Computed values

formula & symmetry & system & theory & remark & result & experimental value \\
\hline
tetragonal SrAgZnSi$_{2}$ & I-4m2 & - & HSE12s & - & elastic constant C33 141.3 GPa; elastic constant C44 61.75 GPa; Poisson's ratio (Hill average) 0.200; longitudinal speed of sound in a polycrystal 5.123 km/s; transverse speed of sound in a polycrystal 3.139 km/s; elastic Debye temperature 380.8 K & - \\
β-TeO$_{3}$ & - & -1.5% biaxial strain parallel to (11-20) & evGW0@PBEsol & - & theoretical smallest direct gap 3.657 eV & - \\
tetragonal Mg$_{3}$Cd$_{3}$S$_{4}$Se$_{2}$ & P4mm & - & PET-OMat-S (machine-learned potential) & without LO-TO splitting & top optical phonon 300 cm⁻¹ & - \\
rhombohedral Cs$_{2}$TeN$_{2}$ & R-3m & - & DFT-LDA & - & elastic constant C13 6.14 GPa; elastic constant C33 47.13 GPa; elastic constant C44 6.83 GPa; Poisson's ratio (Hill average) 0.314; longitudinal speed of sound in a polycrystal 2.370 km/s; transverse speed of sound in a polycrystal 1.235 km/s & - \\
orthorhombic Hf$_{3}$Au$_{6}$Zn$_{2}$Ga & Immm & - & OFR2 & - & density of states within about 0.4 eV of the Fermi level 0.330 states/eV per atom & - \\
tetragonal AlLaPt & P4/nmm & - & DFT (PBEsol) & - & lowest optical phonon at the zone centre (negative if imaginary) 55.43 cm⁻¹; resistivity from phonons at 300 K (in the basal plane) 43.26 μΩ cm; resistivity from phonons at 300 K (along c) 72.93 μΩ cm; electron-phonon coupling constant λ 1.056; electrons' mean free path at 300 K 3.288 nm & - \\
Hf2NbAg & P4/mmm & - & PET-MAD-S 1.6 (machine-learned potential) & - & elastic constant C44 70.66 GPa; Poisson's ratio (Hill average) 0.348 & - \\
ordered K$_{0.5}$Rb$_{1.5}$PtH$_2$ & P$\bar{4}$m2 & -1.6% uniaxial strain along [100] & PET-MAD-S 1.6 (machine-learned potential) & - & energy relative to the unstrained cell 0.573 meV/atom; uniaxial stress, positive in tension -0.470 GPa & - \\
monoclinic Zr$_{4}$CO$_{3}$ & P2/m & - & r²SCAN+SOC & - & volume 12.3 Å³ per atom & - \\
Sc4BiSb3Se4 & I4mm & - & DFT (PBEsol) & - & longitudinal speed of sound in a polycrystal 4.192 km/s; transverse speed of sound in a polycrystal 2.471 km/s; elastic Debye temperature 284.5 K & - \\
Ca6Bi3IBr2 & C2/m & - & SevenNet-l3i5 (machine-learned potential) & - & lowest optical phonon at the zone centre (negative if imaginary) -25.48 cm⁻¹ & - \\
LiZrIrPb & F-43m & - & vdW-DF-cx & without LO-TO splitting & top optical phonon 380 cm⁻¹ & - \\
rhombohedral Mg$_{2}$Zn$_{3}$Se$_{4}$Te & R3m & uniaxially strained by -1.2% along [1-100] & r2SCAN meta-GGA & - & energy relative to the unstrained cell 0.721 meV/atom; uniaxial stress, positive in tension -0.754 GPa & - \\
orthorhombic CdMgS$_{2}$ & Pmn2$_{1}$ & - & DFT (PBEsol) & - & lowest optical phonon at the zone centre (negative if imaginary) 49.73 cm⁻¹; mean electronic relative permittivity 5.058; long-wavelength refractive index (mean over directions) 2.249 & - \\
rhombohedral Y$_{2}$CrN & R-3m & -1.5% biaxial strain parallel to (0001) & HSE06 hybrid DFT & - & net moment 0.80 μB per atom & - \\
Cs2NiO2 & I4/mmm & - & r²SCAN+rVV10 & - & net moment 0.40 μB per atom & - \\
TaRh2 & Cmmm & +1.6% biaxial strain in the (001) plane, other dimensions held & DFT (PBEsol) & - & lowest optical phonon at the zone centre (negative if imaginary) 83.68 cm⁻¹ & - \\
CoMn & P4/mmm & - & r²SCAN+rVV10 & - & net moment 0.71 μB per atom & - \\
monoclinic Ti$_{3}$MoGa$_{2}$ & P2/m & - & HSE06 hybrid DFT & - & theoretical band gap 0.00 eV & - \\
TiCu3 & Pmmn & - & r²SCAN+D3(BJ)-ATM & - & volume 12.4 Å³ per atom & - \\
rock-salt ScS & Fm-3m & uniaxially strained by -0.75% along [001] & r2SCAN meta-GGA & - & volume 17.6 Å³ per atom & unstrained ScS (Fm-3m): volume 17.23 Å³/atom (diffraction) \\
tetragonal HfGeN$_{2}$O & I4mm & - & MS0 & - & energy of formation -1.25 eV per atom & - \\
orthorhombic Cu$_{2}$PbS$_{2}$Se & Imm2 & - & MN12-SX & - & theoretical band gap 0.00 eV & - \\
monoclinic YAl$_{2}$Si$_{2}$ & C2/m & - & vdW-DF3-opt2 & doubtful: it includes the strain energy of another functional's geometry & energy of formation -0.30 eV per atom & - \\